DFT results

Cu5Al4 [I4/mmm, no. 139] | WC (remark: doubtful: it includes the strain energy of another functional's geometry) | formation energy per atom -0.14 eV per atom
Ru3Ir4Co [Amm2], +1.5% uniaxial strain along [100] | DFT (r2SCAN) | cell volume per atom 13.6 A^3/atom
L12 Fe3Ga, -1.5% [111] uniaxial strain | optPBE-vdW | cell volume per atom 12.2 A^3/atom; vs measured: unstrained Fe3Ga (Pm-3m): volume 12.67 Å³/atom (diffraction)
Cd2InTaO6 [R3] | DFT (LDA) | orientationally averaged effective hole mass (harmonic average) 3.075 m_e
TiMoCo3Al3 [P-4m2, no. 115] | PET-OMat-S (machine-learned potential) | elastic stiffness coefficient c11 172.1 GPa | elastic stiffness coefficient c12 201.9 GPa | elastic stiffness coefficient c13 124.3 GPa | elastic stiffness coefficient c33 225.9 GPa | elastic stiffness coefficient c44 61.34 GPa
Zn6SSe2Te3 [Pm], +1.5% biaxial strain in the (001) plane | PET-OMat-S (machine-learned potential) | strain-induced change in total energy 3.742 meV per atom | mean in-plane stress σ∥ (positive = tensile) 1.499 GPa
Ag8Ga [I4/mmm, no. 139] | HSEsol | calculated band-gap energy 0.00 eV
L12 PtNi3 [Pm-3m, no. 221], (111) in-plane biaxial strain of +1% | TM | average DOS within approximately ±0.2 eV of the Fermi level 1.383 states/eV per atom | ⟨vF⟩ 2.710 10⁵ m/s | spin polarization around the Fermi energy -69.70 % | maximum atom-resolved spin moment 0.770 μB | strain-induced change in total energy 3.000 meV per atom | mean in-plane stress σ∥ (positive = tensile) 4.447 GPa
FeCo9Zn2 [P4/mmm, no. 123] | PET-OMat-S (machine-learned potential) | frequency of the lowest Γ-point optical mode (negative values denote imaginary frequencies) 96.23 cm⁻¹
Ta3Mo5 [Imm2, no. 44], under 8 GPa | DFT (r2SCAN) | largest Ta–ligand distance in the first coordination shell 3.203 Å | relative change in volume ΔV/V0 -2.982 %
platinum(IV) selenide (PtSe2) [R-3m, no. 166] | rev-vdW-DF2 | isotropic shear modulus μ (Hill approximation) 18.68 GPa | Young's modulus E in the Hill approximation 48.42 GPa | elastic stiffness coefficient c11 129.5 GPa | elastic stiffness coefficient c12 45.44 GPa | elastic stiffness coefficient c13 15.44 GPa
Na2BaSrB2O6 [Cm], -2% biaxial strain in the (100) plane | DFT (PBEsol) (remark: doubtful) | orientationally averaged effective hole mass (harmonic average) 2.038 m_e
SrHfTeO6 [P312, no. 149] | DFT (PBEsol) | formation energy per atom -2.49 eV per atom
SnSe [P21/m], -3% uniaxial strain along [100] | DFT (LDA) | calculated band-gap energy 0.28 eV; vs measured: unstrained SnSe (orthorhombic alpha-SnSe, Pnma): band gap 0.96 eV (single crystal, 300 K)
CaRh3Ge2 [P6/mmm, no. 191] | PET-MAD-S 1.6 (machine-learned potential) | frequency of the lowest Γ-point optical mode (negative values denote imaginary frequencies) 81.87 cm⁻¹
Mn4FePtCo4 [P4mm, no. 99] | HISS | average DOS within approximately ±0.2 eV of the Fermi level 0.408 states/eV per atom | spin polarization around the Fermi energy -39.48 % | maximum atom-resolved spin moment 4.173 μB
ZrCo3Ge2Si2 [Pm, no. 6] | SG4 | average DOS within approximately ±0.2 eV of the Fermi level 0.695 states/eV per atom
AgZnTe2 [I-42d, no. 122] | PET-OMat-S (machine-learned potential) | formation energy per atom -0.20 eV per atom
Ba2Au4Zn3Ga [P-4m2, no. 115], (001) in-plane biaxial strain of +4.5% | DFT (PBEsol) (remark: doubtful) | strain-induced change in total energy 12.16 meV per atom
NbWAl10 [P312, no. 149] | DFT (PBEsol) | cell volume per atom 15.6 A^3/atom
Ti2VSi3 [Amm2, no. 38], (010) in-plane biaxial strain of +1% | DFT (r2SCAN) | lattice parameter a 3.601 Å | unit-cell edge length b 3.711 Å | length of lattice vector c 12.61 Å | volumetric mass density 4.552 g/cm3 | mean nearest-neighbour (NN) spacing 2.591 Å | shortest V–X distance (X in the first shell) 2.596 Å
InB3N2As2 [Pmm2] | EV93 (remark: doubtful) | ε∞ (isotropic average) 13.41 | isotropically averaged refractive index n(λ → ∞) 3.662
CsInBiH [P3m1, no. 156], (0001) in-plane biaxial strain of +1% | DFT (r2SCAN) | cell volume per atom 34.0 A^3/atom
Y4FeZn3 [P4/mmm, no. 123] | PET-OMat-S (machine-learned potential) | cell volume per atom 22.1 A^3/atom
MoW6Al [R-3m, no. 166] | hybrid DFT (HSE06) | formation energy per atom 0.04 eV per atom
NiPd5Si3 [I-4m2, no. 119], -1% [100] uniaxial strain | r2SCAN+rVV10 | cell volume per atom 14.6 A^3/atom
MgCdSi2As4 [I-4, no. 82] | DFT (r2SCAN) | calculated band-gap energy 1.58 eV
Hf4AuAsO2 [P-6m2, no. 187] | RPA@r2SCAN | formation energy per atom -1.42 eV per atom
face-centered cubic metallic rhodium, +2% [110] uniaxial strain | DFT (r2SCAN) | volumetric mass density 12.33 g/cm3 | mean nearest-neighbour (NN) spacing 2.683 Å | shortest Rh–X distance (X in the first shell) 2.683 Å | largest Rh–ligand distance in the first coordination shell 2.740 Å | average Poisson strain -0.478 %; vs measured: unstrained Rh (cubic, Fm-3m): density 12.4 g/cm³
HfWTi2Si4 [Pmm2], at 6 GPa | hybrid DFT (HSE06) | calculated band-gap energy 0.00 eV
methane (CH4) [I-43m, no. 217] | rev-vdW-DF2 (remark: doubtful: two programs disagree under rev-vdW-DF2) | cell volume per atom 9.2 A^3/atom
SrIn6Zn4 [P-6m2] | DFT (PBEsol) (remark: doubtful) | average DOS within approximately ±0.4 eV of the Fermi level 0.407 states/eV per atom